{"formula": "AlAgCl₄", "sg": "C2/m", "case": "sheet, 1L", "xc": "PET-OMat-S+D3(BJ) (machine-learned potential)", "enthalpy of formation [eV atom⁻¹]": -1.3}
{"formula": "ReTaS₄", "sg": "Pm", "case": "sheet, 1L", "xc": "optB86b-vdW", "electron affinity (EA) [eV]": 4.5}
{"formula": "ordered Hf₀.₅Zr₀.₅O₂", "sg": "Pmmn", "case": "(100) facet, t_film = 7.2 Å", "xc": "GGA-PBE", "surface energy per unit area [J m⁻²]": 0.9}
{"formula": "Sc₂InN₃", "sg": "Immm", "case": "(010) facet, t_film = 9.1 Å", "xc": "GGA-PBEsol", "calculated band gap Eg [eV]": 1.1}
{"formula": "spinel Rh₂ZnO₄", "case": "neutral rhodium-on-zinc antisite defect, periodic cell with 56 atoms", "xc": "r²SCAN", "cell spin magnetic moment [μ_B]": 3, "largest on-site spin moment [μ_B]": 1.639}
{"formula": "Nowotny–Juza ZnLiP", "xc": "GGA-PBEsol", "effective mass of electrons [m₀]": 0.31}
{"formula": "CuAu", "sg": "Pmmn", "case": "(100) facet, t_film = 7.0 Å", "xc": "GGA-PBEsol", "calculated band gap Eg [eV]": 0.0}
{"formula": "SnSi₃C₂Ge₂", "sg": "P3m1", "case": "indium on the tin site, 1 of 4 replaced", "xc": "PET-OMat-S (machine-learned potential)", "energy of substitution [eV]": 0.0}
{"formula": "CoPtAl2", "sg": "P4/mmm", "case": "Zn substituting for Pt, 1 in 8", "xc": "r²SCAN", "average DOS within approximately ±0.4 eV of the Fermi level [states/eV per atom]": 0.260, "spin polarization around the Fermi energy [%]": 21.51, "cell spin magnetic moment [μ_B]": 7.034, "largest on-site spin moment [μ_B]": 1.073}
{"formula": "SnNbSe₄", "sg": "P3̄m1", "case": "neutral missing tin atom, periodic cell with 24 atoms", "xc": "r2SCAN+D3(BJ)", "mean outward displacement of first-shell atoms from the defect site [Å]": -0.029, "largest host-atom relaxation distance [Å]": 0.032}
{"formula": "Ac₃La", "case": "(111) film, roughly 9 Å in thickness, outermost Ac sites occupied by Y", "xc": "GGA-PBEsol", "calculated band gap Eg [eV]": 0.0}
{"formula": "HfZrTi2Si4", "sg": "P-1", "xc": "WC", "average DOS within approximately ±0.4 eV of the Fermi level [states/eV per atom]": 0.373}
{"formula": "Zn₃Cd₂SeTe₄", "sg": "Cm", "case": "neutral zinc-on-tellurium antisite defect (site 4 of 4), 30-atom cell, chemical potentials of the pure elements", "xc": "LDA", "remark": "doubtful: it includes the strain energy of another functional's geometry", "energy of formation [eV]": 3.6}
{"formula": "Pt₃LaSi", "sg": "Pmm2", "case": "gallium on the silicon site, 1 of 6 replaced", "xc": "r²SCAN", "energy of substitution [eV]": 0.7}
{"formula": "ordered AlAs₀.₅Sb₀.₅", "sg": "R3m", "xc": "SCAN", "calculated band gap Eg [eV]": 0.7}
{"formula": "anti-K2NiF4-type Ca₄P₂O", "case": "(100) facet, t_film = 9.0 Å", "xc": "PBE+D3(BJ)", "remark": "doubtful: it includes the strain energy of another functional's geometry", "surface energy per unit area [J m⁻²]": 1.1}
{"formula": "Sn₂Mg₂As₃", "sg": "R3m", "case": "neutral missing magnesium atom (3-fold site), 28-atom cell, chemical potentials of the pure elements", "xc": "PET-MAD-S 1.6 (machine-learned potential)", "energy of formation [eV]": 1.3}
{"formula": "Na2BrF", "sg": "P4/mmm", "xc": "GGA-PBE", "a [Å]": 3.935, "unit-cell parameter c [Å]": 5.490}
{"formula": "ZnMg₅O₆", "sg": "P2/m", "case": "nitrogen on the oxygen site (site 3 of 4), 8.33% N doping", "xc": "HSE", "calculated largest spacing between adjacent energy levels near the Fermi level [eV]": 3.346, "calculated ε(lowest unoccupied) − ε(highest occupied) [eV]": 0.000, "cell spin magnetic moment [μ_B]": 1, "largest on-site spin moment [μ_B]": 0.492}
{"formula": "GaCa₂Sb", "sg": "Amm2", "case": "(010) facet, t_film = 9.2 Å", "xc": "GGA-PBEsol", "surface energy per unit area [J m⁻²]": 0.9}
{"formula": "Pd₂NiSb₄", "sg": "Cm", "xc": "SevenNet-0 (machine-learned potential)", "enthalpy of formation [eV atom⁻¹]": -0.3}
{"formula": "Ba₂N", "sg": "R3̄m", "case": "(101̄1) facet, t_film = 10.1 Å", "xc": "r²SCAN", "mean nearest-neighbor separation [Å]": 2.647, "height difference between the highest and lowest nuclei in the film [Å]": 8.249, "minimum interatomic distance [Å]": 2.585}
{"formula": "InAs", "case": "(10-10) film, roughly 8 Å in thickness, outermost As sites occupied by N", "xc": "GGA-PBE", "electron affinity (EA) [eV]": 4.6}
{"formula": "BaCu2O2", "sg": "I41/amd", "xc": "GGA-PBEsol", "maximum zone-centre phonon frequency ω_max of the modelled cell [cm^-1]": 611.7}
{"formula": "Si₉C", "sg": "R3m", "case": "nitrogen on the carbon site, 1 of 4 replaced", "xc": "r²SCAN", "energy of substitution [eV]": -1.7}
{"formula": "AlYO₃", "sg": "Imma", "measured": "AlYO3 (Pnma): bulk modulus = 192 GPa (isothermal equation of state from diffraction to 8.8 GPa)", "xc": "SevenNet-l3i5+D3(BJ) (machine-learned potential)", "compression modulus [GPa]": 194}
{"formula": "HfO2", "sg": "Pbca", "case": "(001) surface, 10.1 Å film", "xc": "GGA-PBE", "ionization potential (IP) [eV]": 7.2}
{"formula": "Au₃AgCs₄O₄", "sg": "Fmm2", "case": "cobalt on the gold site (site 1 of 2), 1 of 9 replaced", "xc": "r²SCAN", "a [Å]": 6.204, "length of lattice vector b [Å]": 14.62, "unit-cell parameter c [Å]": 14.22, "mean dopant–neighbour distance over the 2 closest atoms [Å]": 1.775, "lattice volume change on a per-atom basis [%]": -0.609}
{"formula": "AuLiF₆", "sg": "R3̄", "case": "(101̄0) facet, t_film = 5.8 Å", "xc": "GGA-PBEsol", "ionization potential (IP) [eV]": 8.3}
{"formula": "LiFeAs", "sg": "P4/nmm", "case": "(100) surface, 3.8 Å film", "xc": "GGA-PBE", "magnetization M [μ_B/atom]": 0.7}
{"formula": "MoTaN₂", "sg": "P3m1", "case": "(112̄0) facet, t_film = 7.7 Å", "xc": "PET-OMAD-S (machine-learned potential)", "surface energy per unit area [J m⁻²]": 1.4}
{"formula": "2H-WSe₂", "case": "antimony on the tungsten site, 1 of 8 replaced", "xc": "PBE+D3(BJ)", "a [Å]": 3.366, "unit-cell parameter c [Å]": 12.63, "mean dopant–neighbour distance over the 6 closest atoms [Å]": 2.676, "lattice volume change on a per-atom basis [%]": 4.206}